Computed values

At the r²SCAN+rVV10 level, W2Mo2Si7Ge (space group I4mm) (remark: doubtful: it includes the strain energy of another functional's geometry) shows a formation energy referenced to the P4/mmm phases of WMoGe4 and WMoSi4 of 9.949 meV atom⁻¹.
According to AM05, ZrRuZn2 (space group P4/mmm) has a volume of 15.4 Å³/atom.
At the DFT (r2SCAN) level, Ta4NiCo (space group I422) (remark: without LO-TO splitting) shows a highest optical phonon frequency at Γ of 336 cm⁻¹.
According to DFT-LDA, wurtz-stannite AgCd2GaSe4 (space group Pmn21) has a theoretical Eg of 0.29 eV. When it is measured, the band gap is 1.7 eV (293 K, optical absorption edge).